Computed values

In the lab, AgCl (Fm-3m) shows a volume of 21.33 Å³/atom (diffraction). DFT (PBEsol) gives AgCl (P63mc) a volume of 25 Å³/atom. PET-OMat-S (machine-learned potential) predicts that Nb2RuCu (P4/mmm) (-1% uniaxial strain along [001]) has a volume of 16 Å³/atom. PBE+D3(BJ) gives TaW₂MoSe₈ (No. 25) a volume of 20 Å³/atom. GFN1-xTB (tight binding) gives GeSi₅ (No. 36) a volume of 24 Å³/atom. MACE-MPA-0 (machine-learned potential) gives Fe₄Mn (No. 69) a volume of 12 Å³/atom. Experiment gives CoTa2O6 (P42/mnm) a volume of 11.43 Å³/atom (diffraction). DFT (PBEsol) gives CoTa2O6 (P42/mnm) (no spin) a volume of 11 Å³/atom. revPBE+D3 gives NaInO2 (R-3m) (+2.4% biaxial strain in the (0001) plane) a volume of 14 Å³/atom. DFT (PBEsol) predicts that Ca₂SrTi₃O₉ (No. 38) has a volume of 12 Å³/atom. In the lab, ZnO (P63mc) shows a volume of 11.90 Å³/atom (293 K, diffraction). r2SCAN meta-GGA predicts that rock-salt zinc(II) oxide has a volume of 10 Å³/atom. DFT (PBEsol) gives Pt₄Ni₄GeSi₇ (No. 6) ((001) plane strained biaxially by -1.2%) a volume of 13 Å³/atom. DFT-LDA gives K₂SeO (No. 186) (uniaxial strain ∥ [0001]: -0.8%) a volume of 23 Å³/atom. DFT (PBEsol) predicts that Hf2GeSiO8 (I-4) (-1.5% uniaxial strain along [100]) has a volume of 10 Å³/atom. When unstrained Sb2S3 (Pnma) is measured, the volume is 24.25 Å³/atom (173 K, diffraction). PBE+D3(BJ) predicts that Sb2S3 (R-3m) (+1.2% biaxial strain in the (0001) plane) has a volume of 24 Å³/atom. Experiment gives unstrained MoB (I41/amd) a volume of 10.23 Å³/atom (diffraction). DFT (PBEsol) gives tetragonal molybdenum monoboride ((100) plane strained biaxially by +1%) a volume of 10 Å³/atom. Experiment gives SiO2 (P3221) a volume of 12.57 Å³/atom (diffraction). SevenNet-0 (machine-learned potential) predicts that SiO₂ (silicon dioxide) (No. 33) has a volume of 16 Å³/atom. DFT (PBEsol) gives Si₅C₃Ge₂ (No. 160) (at 10 GPa) a volume of 13 Å³/atom.